Simulation summary

Co4GeP3 [P2_1/m, No. 11] by DFT (r2SCAN) (remark: the magnetic order is undecided) => largest atomic moment 0.18 μB, size of the spin polarisation at Fermi level 46 %, lead of parallel spins over the best other order 1 meV per magnetic atom
La4Zn2NbVO12 [P-1, No. 2] by DFT (r2SCAN) (remark: the magnetic order is undecided) => largest atomic moment 1.47 μB, magnetisation 0.09 T, lead of parallel spins over the best other order 0.0 meV per magnetic atom
Y7Cu16GaO32 [P2, No. 3] by hybrid DFT (HSE06) => largest atomic moment 0.71 μB, magnetisation 0.00 T, lead of parallel spins over the best other order -2.1 meV per magnetic atom
Ta3Ru8Sn5 [R-3m, No. 166] by DFT (r2SCAN) => largest atomic moment 0.66 μB, magnetisation 0.13 T, size of the spin polarisation at Fermi level 80 %, lead of parallel spins over the best other order 7 meV per magnetic atom
FeNi2 [Cmcm] by DFT (r2SCAN) => largest atomic moment 3.06 μB, magnetisation 1.50 T, size of the spin polarisation at Fermi level 47 %, lead of parallel spins over the best other order 48 meV per magnetic atom; vs expt.: FeNi2 (alloy, Fm-3m): saturation moment per atom = 1.444 μB (2 K, SQUID)
TaSe2 [P-62c, No. 190] by r2SCAN+D4 (remark: the magnetic order is undecided) => largest atomic moment 0.40 μB, magnetisation 0.13 T, size of the spin polarisation at Fermi level 42 %, lead of parallel spins over the best other order 1 meV per magnetic atom
NiSiF6 [R-3, No. 148] by r2SCAN+U (remark: the magnetic order is undecided) => largest atomic moment 1.78 μB, magnetisation 0.27 T, lead of parallel spins over the best other order 0.0 meV per magnetic atom
Ca8La8CuFe8Ta7O48 [P1, No. 1] by r2SCAN+U => largest atomic moment 3.93 μB, magnetisation 0.09 T, lead of parallel spins over the best other order -33 meV per magnetic atom
GdHf6NbO16 [P1, No. 1] by DFT (r2SCAN) (remark: the magnetic order is undecided) => largest atomic moment 6.84 μB, magnetisation 0.29 T, lead of parallel spins over the best other order 0.0 meV per magnetic atom
Sc2Mg7Sn [P4/mmm, No. 123] by DFT (r2SCAN) (remark: the magnetic order is undecided) => largest atomic moment 0.60 μB, magnetisation 0.00 T, size of the spin polarisation at Fermi level 0.00 %, lead of parallel spins over the best other order -1 meV per magnetic atom
CuBe5O6 [P42/mmc] by r2SCAN+U => largest atomic moment 0.66 μB, magnetisation 0.00 T, lead of parallel spins over the best other order -3 meV per magnetic atom
Mn7Ni2Al7 [Pmm2, No. 25] by DFT (r2SCAN) (remark: the magnetic order is undecided) => largest atomic moment 3.58 μB, magnetisation 0.81 T, size of the spin polarisation at Fermi level 26 %, lead of parallel spins over the best other order -13 meV per magnetic atom
AgCrSe2 [R3m, No. 160] by DFT (r2SCAN) (remark: the magnetic order is undecided) => largest atomic moment 2.93 μB, magnetisation 0.41 T, lead of parallel spins over the best other order -2 meV per magnetic atom; vs expt.: ordered moment = 2.7 μB (for Cr, neutron diffraction), saturation moment per atom = 0.7 μB (hexagonal delafossite-type, polar R3m, single crystal, in a saturating field, pulsed-field magnetization)
NaMn3Ir2As [P4/nmm, No. 129] by DFT (r2SCAN) => largest atomic moment 3.61 μB, magnetisation 0.00 T, size of the spin polarisation at Fermi level 0.00 %, lead of parallel spins over the best other order -277 meV per magnetic atom
rhombohedral CrCl3 [R-3] by r2SCAN+rVV10 (remark: the magnetic order is undecided) => largest atomic moment 2.70 μB, magnetisation 0.40 T, lead of parallel spins over the best other order 0.0 meV per magnetic atom; vs expt.: ordered moment = 2.86 μB (for Cr, at 5.5 K, by neutron diffraction, on a single crystal), saturation magnetisation = 0.39 T (BiI3 type)
MnNi2CdSn [P3m1, No. 156] by DFT (r2SCAN) (remark: the magnetic order is undecided) => largest atomic moment 3.91 μB, magnetisation 0.00 T, size of the spin polarisation at Fermi level 0.00 %, lead of parallel spins over the best other order -1 meV per magnetic atom
NaGdIn11Al3F24 [Cmmm] by DFT (r2SCAN) (remark: the magnetic order is undecided) => largest atomic moment 6.88 μB, magnetisation 0.12 T
LuCo2P2 [I4/mmm, No. 139] by DFT (r2SCAN) => largest atomic moment 0.82 μB, magnetisation 0.00 T, size of the spin polarisation at Fermi level 0.00 %, lead of parallel spins over the best other order -7 meV per magnetic atom
MnPd5Cd2 [C2/m, No. 12] by DFT (r2SCAN) => largest atomic moment 4.21 μB, magnetisation 0.42 T, size of the spin polarisation at Fermi level 4 %, lead of parallel spins over the best other order 16 meV per magnetic atom
MnIn2I4 [I-42m, No. 121] by r2SCAN+U+rVV10 => largest atomic moment 4.57 μB, magnetisation 0.00 T, lead of parallel spins over the best other order -3 meV per magnetic atom
Cs6TaO4 [C222_1, No. 20] by r2SCAN+rVV10 (remark: the magnetic order is undecided) => largest atomic moment 0.02 μB, magnetisation 0.01 T, size of the spin polarisation at Fermi level 12 %
MnIn17Ga18As35Se [Pm] by r2SCAN+rVV10 => largest atomic moment 4.16 μB, magnetisation 0.00 T, lead of parallel spins over the best other order -4 meV per magnetic atom
CaIrO3 [Cmcm, No. 63] by DFT (r2SCAN) (remark: the magnetic order is undecided) => largest atomic moment 0.41 μB, magnetisation 0.00 T, size of the spin polarisation at Fermi level 0.00 %, lead of parallel spins over the best other order -2 meV per magnetic atom; vs expt.: saturation moment per atom = 0.008 μB (polycrystal, 5 K, SQUID magnetometry)
Sr5Ir16O32 [Cm, No. 8] by DFT (r2SCAN) (remark: the magnetic order is undecided) => largest atomic moment 0.22 μB, magnetisation 0.00 T, size of the spin polarisation at Fermi level 3 %, lead of parallel spins over the best other order 0.0 meV per magnetic atom